Task: estimate the SevenNet-0 (machine-learned potential) result for MnCoAs4 [P2/m] (+2% biaxial strain in the (001) plane).
Answer: atomic volume 15.9 Å³/atom

Task: estimate the PBE result for Y2AgGa [P4/mmm, #123].
Answer: atomic volume 23.6 Å³/atom

Task: estimate the PBE+D3(BJ) result for CdZn3S2Te2 [Amm2, #38] (Ima2 configuration).
Answer: atomic volume 25.3 Å³/atom

Task: estimate the MACE-MPA-0 (machine-learned potential) result for SiSn [Pmma] (-3% uniaxial strain along [010]).
Answer: atomic volume 27.0 Å³/atom

Q: What does PBEsol give for orthorhombic PdSn (ε_biax = +1% in the (010) plane)?
A: The atomic volume is 19.0 Å³/atom.
When unstrained PdSn (Pnma) is measured, the volume is 18.74 Å³/atom (diffraction).

Task: estimate the SevenNet-0 (machine-learned potential) result for PtNiCu4Ga4 [P4mm, #99].
Answer: atomic volume 13.6 Å³/atom

Q: What does PBEsol give for Cd4SSe3 [Cm, #8] (uniaxial strain ∥ [010]: +1%)?
A: The atomic volume is 27.2 Å³/atom.

Task: estimate the PBEsol result for Cs2TiBrI5 [I4mm, #107].
Answer: atomic volume 39.5 Å³/atom